Calculated properties

formula; space group; system; theory; remark; result; experiment
Ag2HgSiS3Se; Cm; -; GW (G0W0@PBE); -; computed E_g (direct) 1.163 eV; -
Be4ZnSe5; R3m; -; B1WC; -; computed band gap 3.07 eV; -
RuIr; P4/nmm, tetragonal; with the lattice vectors of RuNi; PBEsol+SOC; -; "average DOS within approximately ±0.2 eV of the Fermi level 0.761 states/eV per atom; average Fermi velocity 7.009 10⁵ m/s"; -
Ba2Ga2TaNbO10; P-1; +2.4% biaxial strain in the (001) plane, other dimensions held; DD-r2SCANH+SOC; -; computed E_g (direct) 5.613 eV; -
Zr2CAs; R3m, rhombohedral; with the lattice vectors of Ti2CAs; DFT (PBEsol); -; "average DOS within approximately ±0.2 eV of the Fermi level 0.517 states/eV per atom; average Fermi velocity 4.610 10⁵ m/s; free-carrier plasma energy averaged over all directions 5.099 eV; in-plane Drude plasma frequency 4.634 eV; Drude plasma energy ħω_p along the c axis 5.921 eV; directionally averaged resistivity–mean free path product 9.907 10⁻¹⁶ Ω m²"; -
SrZnAl2O5; C2, monoclinic; -; DFT (PBEsol); -; static relative permittivity 14.4; -
A15 Mo3Ga; -; -; r2SCAN meta-GGA; -; ΔH_f -0.19 eV/atom; formation enthalpy -66.4 kJ/mol (powder, high-temperature direct synthesis calorimetry)
In3NAsSb; P3m1, trigonal; uniaxial strain ε = +0.5% along [1-100]; DFT (PBEsol); doubtful; "electron-phonon coupling strength λ 0.418; electron MFP at room temperature 5.815 nm"; -
Ta3Ag; Cmmm, orthorhombic; -; r2SCAN meta-GGA; -; "D_calc 15.23 g/cm^3; nearest-neighbor distance averaged over all atoms 2.802 angstrom; lattice parameter a 3.394 angstrom; lattice constant b 4.458 angstrom; c-axis length 9.381 angstrom; ⟨d⟩ from the Ag site to its 14 NNs 3.050 angstrom"; -
Ru2Ge; P-62m, hexagonal; -; r2SCAN meta-GGA; -; computed band gap 0.00 eV; -
HgSc2Se2Te2; C2; +3% biaxial strain in the (001) plane, other dimensions held; DFT-LDA; -; computed E_g (direct) 1.205 eV; -
Mg2SSe; I-42d, tetragonal; -; HSEsol; -; computed band gap 3.82 eV; -